First-principles data

Calculations on NaBa2O6Cl (space group Fm-3m) with PBE+D3(BJ) yield an average volume per atom of 13.2 A^3/atom.
As measured, CuInSe2 (I-42d) has a volume of 24.29 Å³/atom (diffraction). Calculations on chalcopyrite CuInSe2 (space group I-42d) with GGA-PBE yield an average volume per atom of 25.4 A^3/atom.
With GGA-PBEsol, we obtain for Fe3Ni2 (space group R-3m) an average volume per atom of 11.0 A^3/atom.
With PET-OMat-S (machine-learned potential), we obtain for LuZrSb (space group I4/mmm) an average volume per atom of 24.4 A^3/atom.
With PBE+D3(BJ), we obtain for InGaSe2 (space group P3m1) an average volume per atom of 26.8 A^3/atom.
In the lab, NaBaP (P-62m) shows a volume of 28.37 Å³/atom (diffraction). With r²SCAN+SOC, we obtain for NaBaP (space group P-62m) an average volume per atom of 28.5 A^3/atom.
Calculations on AlGaAs2 (space group P4/mmm) with SCAN yield an average volume per atom of 18.5 A^3/atom.
With GGA-PBEsol, we obtain for Hf2NbTi2C5 (space group Imm2) an average volume per atom of 11.1 A^3/atom.
Calculations on CoNiB2 (space group Pmn21) with MACE-MPA-0 (machine-learned potential) yield an average volume per atom of 7.9 A^3/atom.
Calculations on Li2TaNbO6 (space group R3) with GGA-PBEsol yield an average volume per atom of 10.6 A^3/atom.
With r2SCAN meta-GGA, we obtain for Hf2VNbN4 (space group Pmm2) an average volume per atom of 10.7 A^3/atom.
Calculations on GeCSi6 (space group P-42m) with PET-MAD-S 1.6 (machine-learned potential) yield an average volume per atom of 17.5 A^3/atom.
With PET-MAD-S 1.6 (machine-learned potential), we obtain for LaYB4C4 (space group P4/m) an average volume per atom of 11.0 A^3/atom.
Measurements on ZrSi (Cmcm) find a volume of 17.49 Å³/atom (diffraction). With MACE-MPA-0 (machine-learned potential), we obtain for beta-ZrSi (space group Cmcm) an average volume per atom of 17.6 A^3/atom.
In experiments on CsPbI3 (Pnma), the volume is 44.51 Å³/atom (295 K, diffraction). With PET-OMAD-S+D3(BJ) (machine-learned potential), we obtain for cubic CsPbI3 an average volume per atom of 46.4 A^3/atom.
With PET-OMAD-S+D3(BJ) (machine-learned potential), we obtain for Ga3Te2Se (space group C2/m) an average volume per atom of 26.2 A^3/atom.
Calculations on Hf3SSe5 (space group R3) with optB88-vdW yield an average volume per atom of 25.2 A^3/atom.
When PbTiO3 (P4mm) is measured, the volume is 12.66 Å³/atom (90 K, diffraction). Calculations on tetragonal PbTiO3 (space group P4mm) with GGA-PBE (remark: doubtful: it relaxed to a cell whose proportions differ from the given one's by over 8%) yield an average volume per atom of 13.9 A^3/atom.
With r2SCAN meta-GGA, we obtain for Mg2Zn2S3Se (space group Pmm2) an average volume per atom of 21.8 A^3/atom.
As measured, KTaO3 (Pm-3m) has a volume of 12.69 Å³/atom (298 K, diffraction). Calculations on KTaO3 (space group Amm2) with PET-MAD-S 1.6 (machine-learned potential) yield an average volume per atom of 12.8 A^3/atom.
Calculations on YNb5VSn6 (space group Cmm2) with GGA-PBE yield an average volume per atom of 21.1 A^3/atom.
Calculations on SnSi7Ge3C5 (space group Cm) with MACE-MPA-0 (machine-learned potential) yield an average volume per atom of 14.8 A^3/atom.
With r2SCAN meta-GGA, we obtain for Cs3P2BrCl8 (space group C2/m) an average volume per atom of 30.9 A^3/atom.
With DFT-LDA, we obtain for InGaTe2 (space group R-3m) an average volume per atom of 26.1 A^3/atom.